Calculated properties

rhombohedral Al3B2As5 (R3m); hybrid DFT (HSE06); lowest zone-centre optic mode frequency (negative when imaginary) 55.65 1/cm
rhombohedral Li4SrSb2 (R-3m), [1-100]–[0001] shear strain: +3%; hybrid DFT (HSE06); mean nearest-neighbour (NN) spacing 2.851 Å; shortest Sb nearest-neighbour distance 2.722 Å; largest Sb–ligand distance in the first coordination shell 3.040 Å
tetragonal SrAg2Si2 (I4/mmm); PET-MAD-S 1.6 (machine-learned potential); atomic volume 20.2 Å³/atom; vs experiment: volume = 20.11 Å³/atom (diffraction)
trigonal Mo3Rh2Pt (P3m1); SevenNet-l3i5 (machine-learned potential); atomic volume 15.3 Å³/atom